DFT results

In2GaAlP4 in Pm, -2% uniaxial strain along [010] | DFT (PBEsol) (remark: without LO-TO splitting) | top zone-centre optical mode: 420 cm-1
monoclinic AsBa2LaO6 in #12 | MACE-MPA-0 (machine-learned potential) (remark: without LO-TO splitting) | top zone-centre optical mode: 677 cm-1
orthorhombic CdP2 (cadmium diphosphide) in #33, under biaxial strain of -1.2% in the (001) plane | PET-OMat-S (machine-learned potential) (remark: without LO-TO splitting) | top zone-centre optical mode: 454 cm-1 [experiment: unstrained CdP2 (P43212): highest zone-centre phonon = 465.7 cm⁻¹ (single crystal, infrared reflectance)]
tetragonal ClHLi2O in #99 | optB88-vdW (remark: without LO-TO splitting) | top zone-centre optical mode: 3518 cm-1
triclinic BrCl2Y in #1 | HSE06+D3 (remark: without LO-TO splitting) | top zone-centre optical mode: 271 cm-1
Ta9Sn2Pb in C2/m | DFT (PBEsol) (remark: without LO-TO splitting) | top zone-centre optical mode: 210 cm-1
cubic Cl6K2Si in #225 | WC (remark: without LO-TO splitting) | top zone-centre optical mode: 429 cm-1
rhombohedral As3Ga5N2 in #160 | DFT (r2SCAN) (remark: without LO-TO splitting) | top zone-centre optical mode: 627 cm-1
rhombohedral Cl2HK in #166 | BEEF-vdW (remark: without LO-TO splitting) | top zone-centre optical mode: 768 cm-1
SnGeSi4 in I-4m2, +2.4% shear strain between [110] and [001] | DFT (r2SCAN) (remark: without LO-TO splitting) | top zone-centre optical mode: 468 cm-1
Li2Ga2Se3Te in C2, -2% biaxial strain in the (010) plane | DFT (r2SCAN) (remark: without LO-TO splitting) | top zone-centre optical mode: 350 cm-1
Ba2SrP2O6 in C2/m, on the lattice of Ba2SrB2O6 | DFT (r2SCAN) (remark: without LO-TO splitting) | top zone-centre optical mode: 982 cm-1
rhombohedral ordered Mg0.75Hg0.25Se in #166 | MACE-MPA-0 (machine-learned potential) (remark: without LO-TO splitting) | top zone-centre optical mode: 307 cm-1
tetragonal GeSi7TaW3 in #99 | PET-MAD-S 1.6 (machine-learned potential) (remark: without LO-TO splitting) | top zone-centre optical mode: 447 cm-1
orthorhombic ordered Sr2Al0.5Ga1.5O5 in #42 | DFT (PBEsol) (remark: without LO-TO splitting) | top zone-centre optical mode: 725 cm-1
rhombohedral B2CdO6Si in #148 | MACE-MPA-0 (machine-learned potential) (remark: without LO-TO splitting) | top zone-centre optical mode: 1202 cm-1
NbWSe2Te2 in P3m1 | rVV10 (remark: without LO-TO splitting) | top zone-centre optical mode: 272 cm-1
tetragonal ZnTe (zinc telluride) in #136 | DFT (LDA) (remark: without LO-TO splitting) | top zone-centre optical mode: 211 cm-1 [experiment: ZnTe (F-43m): highest zone-centre phonon = 176.8 cm⁻¹ (inelastic neutron scattering at room temperature)]
tetragonal BInN2 in #115 | DFT (PBEsol) (remark: without LO-TO splitting) | top zone-centre optical mode: 881 cm-1
tetragonal BIn2LaNi2 in #123 | PET-OMat-S (machine-learned potential) (remark: without LO-TO splitting) | top zone-centre optical mode: 354 cm-1
orthorhombic AlAsGa2Sb2 in #44, in the Ga2AlPSb2 lattice | PET-OMat-S (machine-learned potential) (remark: without LO-TO splitting) | top zone-centre optical mode: 331 cm-1
orthorhombic Br3ClCuRb2 in #38 | DFT (r2SCAN) (remark: not the ground state; without LO-TO splitting) | top zone-centre optical mode: 271 cm-1
chalcopyrite copper indium telluride, under biaxial strain of -0.5% in the (110) plane | PET-OMAD-S (machine-learned potential) (remark: without LO-TO splitting) | top zone-centre optical mode: 184 cm-1
rhombohedral CuGaO6W2 in #146, +1.6% biaxial (0001) strain at constant perpendicular cell length | DFT (r2SCAN) (remark: without LO-TO splitting) | top zone-centre optical mode: 633 cm-1